Simulation summary

PBEsol run on BiMg3PAs2 (space group P-6m2), under 2 GPa finished: volume = 27.9 Å³ per atom
HSE06 run on Na2SeO4 (space group Fddd), +1.6% axial strain in the [001] direction finished: calculated band gap = 5.24 eV
PBE+D3(BJ) run on PtTe2 (space group P-3m1) finished: volume = 24.1 Å³ per atom [measured: volume 24.43 Å³/atom (diffraction)]
r2SCAN run on Ge2Sb2SeSTe3 (space group Cm), under 8 GPa finished: volume = 25.0 Å³ per atom
AM05 run on L12 Cu3Au (space group Pm-3m) finished: formation energy = -0.02 eV per atom [measured: formation enthalpy -29 kJ/mol (320 K)]
r2SCAN run on YLuZr2O7 (space group Imma) finished: formation energy = -3.75 eV per atom
GW (G0W0@PBE) run on SnSi3C4 (space group P-43m), -2.4% uniaxial strain along [111] finished: calculated smallest direct gap = 2.372 eV
PBEsol+U run on Sn2BiKO6 (space group C2/m) finished: mean electron effective mass = 0.37 electron masses